## MoO$_3$-II (space group P2$_1$/m, No. 11)
r2SCAN+rVV10 results
V/N: 12.3 A^3/atom
experiment: MoO3 (Pnma): volume = 12.68 Å³/atom (diffraction)

## Na$_2$Cs$_3$Br$_5$ (space group Pmmm, No. 47)
DFT-r2SCAN results
formation energy per atom: -1.88 eV per atom